CaCN2 (R-3m): theory against experiment

Highest zone-center phonon (calculated without LO-TO splitting)
- calculated, WC: 2059 cm⁻¹
- calculated, DFT-PBEsol: 2074 cm⁻¹
- calculated, DFT-r2SCAN: 2070 cm⁻¹
- calculated, PET-OMAD-S (machine-learned potential): 2043 cm⁻¹
- calculated, r2SCAN+rVV10: 2073 cm⁻¹
- calculated, MACE-MPA-0 (machine-learned potential): 2050 cm⁻¹
- calculated, DFT-PBE: 2050 cm⁻¹
- calculated, PET-MAD-S 1.6 (machine-learned potential): 1994 cm⁻¹
- calculated, DFT-HSE06: 2089 cm⁻¹
- calculated, r2SCANh: 2089 cm⁻¹
- calculated, optB88-vdW: 1994 cm⁻¹
- calculated, DFT (LDA): 2114 cm⁻¹
- measured: 2031 cm⁻¹ (powder, IR absorption)

Volume
- calculated, SCAN: 14.36 Å³/atom
- calculated, rSCAN: 14.4 Å³/atom
- calculated, DFT-HSE06: 14.6 Å³/atom
- calculated, r2SCANh: 14.46 Å³/atom
- calculated, AM05: 14.52 Å³/atom
- calculated, DFT (LDA): 13.74 Å³/atom
- calculated, MS2: 14.51 Å³/atom
- calculated, DFT-PBEsol: 14.26 Å³/atom
- calculated, DFT-r2SCAN: 14.54 Å³/atom
- calculated, SevenNet-0 (machine-learned potential): 14.86 Å³/atom
- calculated, DFT-PBE: 14.86 Å³/atom
- calculated, SevenNet-l3i5 (machine-learned potential): 14.85 Å³/atom
- calculated, vdW-DF3-opt1: 14.17 Å³/atom
- calculated, WC: 14.26 Å³/atom
- measured: 14.54 Å³/atom (diffraction)

Lattice constant c
- calculated, DFT-r2SCAN: 14.83 Å
- calculated, DFT-PBE: 14.87 Å
- calculated, DFT-PBEsol: 14.78 Å
- measured: 14.88 Å (F5_1 type)
- measured: 14.85 Å (CsCl2I type)